Na4Y2ScInS8 (#12) by r2SCAN → volume 21.6 Å³/atom
Ta5Re3 (#123) by PET-OMat-S (machine-learned potential) → volume 16.9 Å³/atom
Pt2PbSn (#43) by HSE06 → volume 21.1 Å³/atom
Mg7Se5Te2 (R3m) by PBEsol → volume 28.1 Å³/atom
ZrMoWO8 (#8), -1.5% uniaxial strain along [010] by SevenNet-0 (machine-learned potential) → volume 18.1 Å³/atom
Li2CaPbCl6 (#146), +3% uniaxial strain along [0001] by PET-OMAD-S (machine-learned potential) → volume 23.8 Å³/atom
UCuSn (#194), +1% biaxial strain in the (0001) plane by CHGNet 0.3.0 (machine-learned potential) → volume 19.6 Å³/atom
MnAgGa2 (#123) by WC → volume 14.6 Å³/atom
chalcopyrite ZnGeP2 (#122), -1.5% biaxial strain in the (110) plane by r2SCAN → volume 19.4 Å³/atom; vs observed: unstrained ZnGeP2 (I-42d): volume 20.05 Å³/atom (diffraction)
C4H6O (#15) by HSE06+D3(BJ) → volume 8.8 Å³/atom; vs observed: volume 9.19 Å³/atom (200 K, diffraction)
CsCl3 (R-3m) by PBEsol → volume 47.0 Å³/atom
S (#136) by SCAN+rVV10 → volume 22.9 Å³/atom; vs observed: S (Fddd): volume 25.78 Å³/atom (diffraction)